{"compound": "ZrFe4Al", "space_group": "F-43m", "method": "r2SCAN", "largest atomic moment [μB]": 2.30, "magnetisation [T]": 1.07, "size of the spin polarisation at Fermi level [%]": 22, "lead of parallel spins over the best other order [meV per magnetic atom]": 72}
{"compound": "orthorhombic Ti2VPt5 intermetallic", "space_group": "Ibam", "method": "r2SCAN", "largest atomic moment [μB]": 1.54, "magnetisation [T]": 0.00, "size of the spin polarisation at Fermi level [%]": 0.00, "lead of parallel spins over the best other order [meV per magnetic atom]": -21}
{"compound": "Sc4GeS2", "space_group": "R-3m", "method": "r2SCAN", "largest atomic moment [μB]": 0.34, "magnetisation [T]": 0.12, "size of the spin polarisation at Fermi level [%]": 1, "lead of parallel spins over the best other order [meV per magnetic atom]": 5}
{"compound": "rhombohedral Ba2MnRuO6 (barium manganese ruthenium oxide)", "space_group": "R-3m", "method": "HSE06", "remark": "the magnetic order is undecided", "largest atomic moment [μB]": 2.58, "magnetisation [T]": 0.09, "lead of parallel spins over the best other order [meV per magnetic atom]": -70}
{"compound": "Sr3ZnO", "space_group": "Pm-3m", "method": "r2SCAN", "largest atomic moment [μB]": 0.11, "magnetisation [T]": 0.00, "size of the spin polarisation at Fermi level [%]": 0.00, "lead of parallel spins over the best other order [meV per magnetic atom]": -8}
{"compound": "triclinic Gd3Y13O24 (gadolinium yttrium oxide)", "space_group": "P1", "method": "r2SCAN", "remark": "the magnetic order is undecided", "largest atomic moment [μB]": 6.85, "magnetisation [T]": 0.14, "lead of parallel spins over the best other order [meV per magnetic atom]": -2}
{"compound": "MgMnO3", "space_group": "R-3", "method": "r2SCAN", "largest atomic moment [μB]": 2.50, "magnetisation [T]": 0.00, "lead of parallel spins over the best other order [meV per magnetic atom]": -2, "measured": "ordered moment = 2.527 μB (for Mn, 3 K, powder neutron diffraction)"}
{"compound": "monoclinic CuV5O12 (copper vanadium oxide)", "space_group": "C2", "method": "r2SCAN", "remark": "the magnetic order is undecided", "largest atomic moment [μB]": 1.35, "magnetisation [T]": 0.10, "lead of parallel spins over the best other order [meV per magnetic atom]": 2}
{"compound": "rhombohedral Bi5CoFe4O15 (bismuth cobalt iron oxide)", "space_group": "R3c", "method": "r2SCAN", "largest atomic moment [μB]": 3.76, "magnetisation [T]": 0.00, "lead of parallel spins over the best other order [meV per magnetic atom]": -220}
{"compound": "NiCoTe2", "space_group": "P-3m1", "method": "r2SCAN", "largest atomic moment [μB]": 1.43, "magnetisation [T]": 0.00, "size of the spin polarisation at Fermi level [%]": 0.00}
{"compound": "orthorhombic La5In2 intermetallic", "space_group": "Ibam", "method": "r2SCAN", "remark": "the magnetic order is undecided", "largest atomic moment [μB]": 0.25, "magnetisation [T]": 0.00, "size of the spin polarisation at Fermi level [%]": 0.00, "lead of parallel spins over the best other order [meV per magnetic atom]": -3}
{"compound": "alpha-SrMnO3", "space_group": "P63/mmc", "method": "r2SCAN", "largest atomic moment [μB]": 2.38, "magnetisation [T]": 0.00, "lead of parallel spins over the best other order [meV per magnetic atom]": -105, "measured": "SrMnO3 (cubic perovskite, Pm-3m): ordered moment = 2.6 μB (for Mn)"}
{"compound": "triclinic CuSnF6 (copper tin fluoride)", "space_group": "P-1", "method": "r2SCAN+rVV10", "remark": "the magnetic order is undecided", "largest atomic moment [μB]": 0.80, "magnetisation [T]": 0.00, "lead of parallel spins over the best other order [meV per magnetic atom]": 0.0}
{"compound": "MnBe3", "space_group": "P4/mmm", "method": "r2SCAN", "largest atomic moment [μB]": 1.70, "magnetisation [T]": 0.00, "size of the spin polarisation at Fermi level [%]": 0.00, "lead of parallel spins over the best other order [meV per magnetic atom]": -15}
{"compound": "orthorhombic BaGdAgTe3 (barium gadolinium silver telluride)", "space_group": "Cmcm", "method": "r2SCAN", "remark": "the magnetic order is undecided", "largest atomic moment [μB]": 7.02, "magnetisation [T]": 0.00, "lead of parallel spins over the best other order [meV per magnetic atom]": 0.0}
{"compound": "cementite-type Cr3C", "method": "r2SCAN", "largest atomic moment [μB]": 1.24, "magnetisation [T]": 0.01, "size of the spin polarisation at Fermi level [%]": 15, "lead of parallel spins over the best other order [meV per magnetic atom]": -9}
{"compound": "Mn3Al10", "space_group": "P63/mmc", "method": "r2SCAN", "largest atomic moment [μB]": 2.34, "magnetisation [T]": 0.00, "size of the spin polarisation at Fermi level [%]": 0.00, "lead of parallel spins over the best other order [meV per magnetic atom]": -33}
{"compound": "monoclinic AgMn4O8 (silver manganese oxide)", "space_group": "Cm", "method": "HSE06", "largest atomic moment [μB]": 3.25, "magnetisation [T]": 0.08, "lead of parallel spins over the best other order [meV per magnetic atom]": -18}
{"compound": "monoclinic Sc3AsTe", "space_group": "P21/m", "method": "r2SCAN+rVV10", "remark": "the magnetic order is undecided", "largest atomic moment [μB]": 0.22, "magnetisation [T]": 0.00, "size of the spin polarisation at Fermi level [%]": 0.00, "lead of parallel spins over the best other order [meV per magnetic atom]": -3}
{"compound": "ScV2Ga4", "space_group": "I4/mmm", "method": "r2SCAN", "largest atomic moment [μB]": 1.57, "magnetisation [T]": 0.00, "size of the spin polarisation at Fermi level [%]": 0.00, "lead of parallel spins over the best other order [meV per magnetic atom]": -115}
{"compound": "tetragonal Ti5MnSb2 (titanium manganese antimonide)", "space_group": "I4/mcm", "method": "r2SCAN", "largest atomic moment [μB]": 2.62, "magnetisation [T]": 0.11, "size of the spin polarisation at Fermi level [%]": 23, "lead of parallel spins over the best other order [meV per magnetic atom]": 8}
{"compound": "Fe2Pt3Al", "space_group": "Cmmm", "method": "r2SCAN", "largest atomic moment [μB]": 3.23, "magnetisation [T]": 0.00, "size of the spin polarisation at Fermi level [%]": 0.00, "lead of parallel spins over the best other order [meV per magnetic atom]": -8}
{"compound": "perovskite NdNiO3", "space_group": "Pnma", "method": "r2SCAN", "remark": "4f moments left out", "largest atomic moment [μB]": 0.97, "magnetisation [T]": 0.21, "size of the spin polarisation at Fermi level [%]": 100, "lead of parallel spins over the best other order [meV per magnetic atom]": 16, "measured": "ordered moment = 0.8 μB (perovskite, for Nd, 0.2 K, small-moment Nd site)"}
{"compound": "orthorhombic Na3MoO4 (sodium molybdenum oxide)", "space_group": "Pmn21", "method": "r2SCAN+U+rVV10", "largest atomic moment [μB]": 0.45, "magnetisation [T]": 0.00, "lead of parallel spins over the best other order [meV per magnetic atom]": -5}